First-principles data

At the HSE12 level, La₂Ir in P3̄m1 shows a mean density of states in a window of roughly ±0.4 eV centred on E_F of 0.577 states/eV per atom.
At the DFT-PBEsol level, the Rh₃Cu(112̄0) surface in P6̄m2 (d_slab = 6.7 Å) shows a mean density of states in a window of roughly ±0.2 eV centred on E_F of 1.770 states/eV per atom.
According to DFT-HSE06, a (110) film of VPd2Cu (about 8 Å thick) has a work function Φ of 4.53 eV.
According to DFT-r2SCAN, the Cr₂AgS₄(001) surface in C2/m (d_slab = 5.3 Å) has a work function Φ of 5.49 eV.
According to DFT-HSE06, CoNiCu₄ in Cm has a mean density of states in a window of roughly ±0.2 eV centred on E_F of 0.215 states/eV per atom, a DOS spin polarization near E_F of 5.60 % and a largest on-site spin moment of 2.185 Bohr magnetons.
According to DFT-HSE06, a Sn(Nb)⁰ center (14-fold site) in Nb₄Sn₃ in I4/mmm (supercell size: 35 atoms) has a mean density of states in a window of roughly ±0.4 eV centred on E_F of 0.387 states/eV per atom.
At the TM level, an Au(Pt) center (6-fold site) in La₃Pt₄Ga₄ in C2/m (substituted fraction x = 1/12) shows a mean density of states in a window of roughly ±0.4 eV centred on E_F of 0.508 states/eV per atom.
In experiments on bulk AgAlS2 (I-42d), the band gap is 3.13 eV (single crystal, room-temperature gap). According to DFT-PBEsol, the silver aluminum sulfide(010) surface in Pna2₁ (d_slab = 7.9 Å) has a calculated band gap of 2.10 eV.
According to DFT-r2SCAN, a neutral Cu-on-Pd antisite in V3PdCu in I4mm (25-atom cell) has a mean density of states in a window of roughly ±0.4 eV centred on E_F of 0.852 states/eV per atom.
At the PET-OMat-S (machine-learned potential) level, a Li(Ag) center (site 3 of 3) in AuAg₅In₂ in Pbam (substituted fraction x = 1/20) shows a substitution energy E_sub of -0.80 eV.
According to r2SCAN+rVV10, a Sn(Al) center (site 2 of 2) in ScAl₂B₃N₆ in Cm (substituted fraction x = 1/6) has a M_tot per cell of 1 Bohr magnetons and a largest on-site spin moment of 0.231 Bohr magnetons.
At the DFT (LDA) level, a neutral Sb vacancy (site 1 of 5) in Ga2Al4AsSb5 in C2 (36-atom cell, from the pure elements) (remark: doubtful: it includes the strain energy of another functional's geometry) shows a formation energy of 3.36 eV.
At the DFT-r2SCAN level, Na₄AlGa₃P₄H₄ in Cm shows an average volume per atom of 17.1 Å³ per atom.
At the PET-OMat-S (machine-learned potential) level, Ta3Fe7CoSn in R3m shows a heat of formation of -0.15 eV/atom.
At the HISS level, the (100) surface of Sc2Co2Si in Immm (5.6 Å film) shows a calculated band gap of 0.00 eV.
At the r2SCAN+D3(BJ) level, a two-dimensional structure of LaH₂Cl in R3̄m (1 monolayer) shows an ionization potential of 6.47 eV.